Simulation summary

When a neutral S monovacancy (4-fold site) in triclinic In$_{3}$S$_{4}$ (P$\bar{1}$) (In-rich case, periodic cell with 35 atoms) is calculated with PBEsol, the ΔE$_{f}$ is 0.75 eV.
When a Ru substitutional on Ir in cubic Ir$_{2}$ZnZr (Fm$\bar{3}$m) (site fraction 1/16) is calculated with r²SCAN, the substitution energy E$_{sub}$ is 0.36 eV.
When a Li substitutional on Au in rhombohedral AuNi$_{2}$Sn$_{4}$ (R$\bar{3}$m) (site fraction 1/4) is calculated with HSE06, the substitution energy E$_{sub}$ is 0.02 eV.
When a neutral Y monovacancy (next to 1 Ga, 7 In and 6 Y) in monoclinic GaIn$_{5}$Y$_{6}$ (C2/m) (36-atom cell, μ$_{i}$ = μ$_{i}$(pure element)) is calculated with PBEsol, the ΔE$_{f}$ is 1.51 eV.
We ran LDA on the (11$\bar{2}$0) surface of hexagonal AuInZr (P6$_{3}$mc) (slab thickness = 4.6 Å) and found that its DOS near E$_{F}$ (about ±0.2 eV) is 1.130 states/eV per atom.
When triclinic Ag$_{15}$Pt$_{19}$Zn$_{2}$ (P1) (dopants on nearby sites) is calculated with PBEsol, the DOS near E$_{F}$ (about ±0.4 eV) is 0.695 states/eV per atom.
We ran rev-vdW-DF2 on the (100) surface of PbSn4SeTe4 (I4/mmm) (8.8 Å film) and found that its E$_{vac}$ − E$_{VBM}$ is 4.57 eV.
We ran HSE06 on the (0 0 1) surface of tetragonal Ag$_{2}$Cu$_{3}$ (P4/nmm) (slab thickness = 16.4 Å) (remark: doubtful) and found that its work function Φ is 4.11 eV.
We ran LDA on monoclinic S$_{7}$SeSn$_{3}$Zr (Pm) and found that its frequency of the lowest Γ-point optical mode (negative values denote imaginary frequencies) is 37.89 cm-1.
We ran r²SCAN on NdCuSi (P63/mmc) and found that its average volume per atom is 20.2 Å^3/atom. Experimentally, it has a volume of 20.01 Å³/atom (diffraction).
We ran r²SCAN on a Hg substitutional on Au in tetragonal AuPt$_{3}$Si$_{4}$Sr$_{2}$ (P$\bar{4}$m2) (site fraction 1/4) and found that its substitution energy E$_{sub}$ is 0.89 eV.
We ran TM on neutral interstitial Ca in rhombohedral AsCaHZn (R$\bar{3}$m) (56-site supercell) and found that its theoretical max. energy gap near E$_{F}$ is 0.955 eV and its theoretical HOMO-LUMO energy gap ΔE$_{HL}$ is 0.000 eV.
When the (0 0 1) surface of cubic tin(IV) oxide (Fd$\bar{3}$m) (slab thickness = 6.7 Å) is calculated with HSE06@PBE, the theoretical lowest direct band-gap energy E$_{dir}$ is 2.692 eV. Experiment gives bulk SnO2 (P42/mnm) a band gap of 3.6 eV (0 K).
When the (1 0 0) surface of tetragonal NiPt$_{2}$Zn (I4/mmm) (slab thickness = 9.7 Å) is calculated with r²SCAN, the mean NN distance is 2.610 Å, the vertical distance between the film's topmost and bottommost nuclei is 7.959 Å and the min. internuclear distance is 2.588 Å.
When tetragonal BiTeU (P4/nmm) is calculated with HSE06, the DOS near E$_{F}$ (about ±0.2 eV) is 0.304 states/eV per atom, the spin polarisation in the vicinity of the Fermi level is 51.97 % and the highest spin moment of any atom is 2.710 Bohr magnetons.
We ran PBEsol on TiIrGa5 (P4/mmm) and found that its DOS near E$_{F}$ (about ±0.4 eV) is 0.472 states/eV per atom, its Voigt–Reuss–Hill shear modulus is 42.18 GPa, its Young's modulus (Voigt–Reuss–Hill average) is 113.5 GPa, its elastic constant C$_{11}$ is 196.1 GPa, its elastic constant C$_{12}$ is 59.55 GPa and its elastic constant C$_{13}$ is 101.8 GPa.